DFT results

Crystal; Space group; Functional; Result; measured
rhombohedral LaCuO₂(01-12)/cubic RbI(100) heterojunction; -; r2SCAN+rVV10 with HSE06 band edges; "hole barrier from LaCuO₂ into RbI 0.783 eV; electron barrier from RbI into LaCuO₂ -0.00640 eV"; -
film of orthorhombic PtF₄(100) on monoclinic SrGa₄O₇(100), coincidence cell 2; -; r2SCAN+rVV10; "interfacial work of separation 1.25 J/m2; minimum distance across the interface d_min 1.96 Å; potential step due to the interface dipole 4.04 eV"; -
cubic Mg₂Si(111)/hexagonal MoTe₂(0001) heterojunction; -; r2SCAN+rVV10 with HSE06 band edges; "hole barrier from Mg₂Si into MoTe₂ 0.637 eV; electron barrier from MoTe₂ into Mg₂Si -0.0342 eV"; -
film of cubic SrTiO₃(100) on tetragonal InGaP₂(100) [zincblende (110)], coincidence cell 3; -; r2SCAN+rVV10; "interfacial work of separation 0.770 J/m2; minimum distance across the interface d_min 2.16 Å; potential step due to the interface dipole -2.49 eV"; -
I4/mmm Ca4P2O(001) on Fd-3m Si(100), fit 3; -; r2SCAN+rVV10 with HSE06 band edges; "hole barrier from Ca₄P₂O into Si -0.622 eV; electron barrier from Si into Ca₄P₂O 0.298 eV"; -
monolayer GeH stacked on monolayer ZrNBr; -; r2SCAN+rVV10 with HSE06 band edges; electron barrier from ZrNBr into GeH 1.26 eV; -
R-3c PrAlO3(01-12) on Fm-3m SrO(100); -; r2SCAN+rVV10; minimum distance across the interface d_min 2.36 Å; -
orthorhombic indium sulfide (InS); Pnnm, No. 58; hybrid DFT (HSE06); "calculated direct band gap 2.55 eV; calculated E_g^SOC 2.20 eV"; smallest direct gap = 2.58 eV (orthorhombic, single crystal, 10 K, optical absorption), band gap = 1.9 eV (single crystal, 300 K, optical measurements)